When D022 TaNi3 (I4/mmm) (-3.6% biaxial strain in the (001) plane) is calculated with WC, the DOS within ~0.2 eV of EF is 0.373 states/eV per atom and the average band velocity magnitude at EF is 4.457 10⁵ m/s.

We ran r2SCAN+rVV10 on Cu2Sb-type MnAlGe (P4/nmm) and found that its DOS within ~0.2 eV of EF is 0.319 states/eV per atom, its spin polarization near EF is 46.73 % and its maximum site-projected spin moment is 2.576 Bohr magnetons. When it is measured, the ordered moment is 1.4 μB (powder, for Mn, neutron diffraction).

When monoclinic Ge2 In1 (#12) is calculated with DFT (LDA), the DOS within ~0.2 eV of EF is 0.447 states/eV per atom and the average band velocity magnitude at EF is 11.74 10⁵ m/s.

When AlB2-type CaSi2 (at 10 gigapascals) is calculated with DFT-HSE06, the DOS within ~0.2 eV of EF is 0.412 states/eV per atom and the average band velocity magnitude at EF is 6.054 10⁵ m/s.

When MoWTi2Si4 (Pmm2) is calculated with MS-PBEl, the DOS within ~0.2 eV of EF is 0.438 states/eV per atom.

We ran TASK on tetragonal As2 Ba1 Cr1 Ni1 (#119) (+3.6% equibiaxial strain in (100)) (remark: doubtful) and found that its DOS within ~0.2 eV of EF is 0.494 states/eV per atom, its spin polarization near EF is 97.79 % and its maximum site-projected spin moment is 3.462 Bohr magnetons.

We ran PBEsol+D3(BJ) on tetragonal Ca1 Cu1 O2 (#123) (uniaxial [100] strain of -1%) and found that its DOS within ~0.2 eV of EF is 0.175 states/eV per atom and its average band velocity magnitude at EF is 6.715 10⁵ m/s.

We ran DFT (LDA) on rhombohedral As2 Pd1 Pt2 (#166) (lattice parameters set to PdPt2Sb2 values) and found that its DOS within ~0.2 eV of EF is 0.455 states/eV per atom.